DFT results

Formula, Symmetry, Method, Volume [Å³ per atom], observed
cubic antiperovskite Ca3AsN, -, DFT (r2SCAN), 21, Ca3AsN (Pnma): volume = 21.54 Å³/atom (diffraction)
Zr3Nb6Ge2C7, R-3m, DFT (r2SCAN), 13, -
Mg3In, "I4/mmm, tetragonal", DFT (r2SCAN), 22, -
Mg2Ir3Al2, "I4/mmm, tetragonal", DFT (r2SCAN), 15, -
molybdenum hemicarbide (Mo2C), "P63/mmc, hexagonal", DFT (r2SCAN), 13, -
ZrSnTe4, "Cmc21, orthorhombic", r²SCAN+rVV10, 32, -
B-type holmium sesquioxide, -, DFT (r2SCAN), 13, Ho2O3 (Ia-3): volume = 14.80 Å³/atom (diffraction)
InGeSbSe4, "R3m, rhombohedral", r²SCAN+rVV10, 25, -
KZn(SO4)Br, "P4/n, tetragonal", DFT (r2SCAN), 17, -
Zn8Al, "R-3m, rhombohedral", DFT (r2SCAN), 15, -
2H-TaSe2, P63/mmc, DFT (r2SCAN), 23, volume = 21.58 Å³/atom (diffraction)
ottemannite (ditin trisulfide), -, DFT (r2SCAN), 25, volume = 23.34 Å³/atom (diffraction)